First-principles data

V6Ge2P [P-62m] was studied in HSE06, where its calculated band gap equals 0.00 eV.
TaTiC2 [Pmmn] was studied in LDA, where its calculated band gap equals 0.00 eV.
Experimentally, unstrained SrTe (Fm-3m) has a smallest direct gap of 3.6 eV (optical spectroscopy). Within evGW0@r2SCAN, SrTe [P63/mmc] (+2.4% uniaxial strain along [11-20], other dimensions held) is found to have a calculated band gap of 3.26 eV.
cubic vanadium(III) fluoride [Pm-3m] was studied in r2SCAN+rVV10, where its calculated band gap equals 0.00 eV.
Within B3LYP, tetragonal BeOsSn [I4mm] is found to have a calculated band gap of 0.82 eV.
Measurements on AlAs (F-43m) find a band gap of 2.23 eV. Within DD-r2SCANH, aluminum arsenide is found to have a calculated band gap of 2.36 eV.
Within HSE12s+SOC, monoclinic In4BAs2PSb2 [Cm] (-2.4% isotropic strain within the (001) plane) is found to have a calculated band gap of 0.39 eV.
trigonal In2Al2AsBi3 [P3m1] was studied in LAK, where its calculated band gap equals 0.00 eV.
triclinic In5GaN2P2As2 [P1] was studied in HSE06, where its calculated band gap equals 0.00 eV.
rhombohedral Sc2SbAsO6 [R3m] (+1.6% isotropic strain within the (10-10) plane) was studied in DSH, where its calculated band gap equals 6.22 eV.
Within GFN1-xTB (tight binding), hexagonal W2MoS4Se2 [P-6m2] (remark: doubtful: it relaxed to a cell whose proportions differ from the given one's by over 8%) is found to have a calculated band gap of 1.49 eV.
ZrMn2 [I4/mmm] was studied in MS-B86bl, where its calculated band gap equals 0.00 eV.
Within HSE06+D3(BJ), As2Sb2S3Se3 [R3m] is found to have a calculated band gap of 0.70 eV.
hexagonal IrZnIn2 [P6_3/mmc] was studied in HSEsol, where its calculated band gap equals 0.00 eV.
rhombohedral Ca2LaNbO6 [R3] (+2% isotropic strain within the (0001) plane) was studied in HSE06, where its calculated band gap equals 5.27 eV.
Within HISS, trigonal CdZn2Se3 [P3m1] (pressure: 1.5 GPa) is found to have a calculated band gap of 2.34 eV.
hexagonal LiSrP [P-6m2] was studied in r²SCAN, where its calculated band gap equals 1.17 eV.
Within B1WC, orthorhombic B4PAsSb2 [Pmm2] (pressure: 3 GPa) is found to have a calculated band gap of 1.02 eV.
Measurements on unstrained WS2 (2H, P63/mmc) find a band gap of 1.35 eV. 2H-tungsten disulfide (+1% isotropic strain within the (0001) plane) was studied in HSE06+D3(BJ), where its calculated band gap equals 1.42 eV.
Within PBEsol, orthorhombic HfNbNiSi3 [Amm2] is found to have a calculated band gap of 0.00 eV.
Within r²SCAN, TiCr5 [C2/m] (-2.4% biaxial strain in the (010) plane, other dimensions held) is found to have a calculated band gap of 0.00 eV.
tetragonal Ba2GaO3Cl [P4/nmm] was studied in HSE06, where its calculated band gap equals 3.39 eV.
Within HSE06, hexagonal FeNi5 [P-6m2] is found to have a calculated band gap of 0.00 eV.
Within optB88-vdW, BaCl2 [P-62m] is found to have a calculated band gap of 4.64 eV.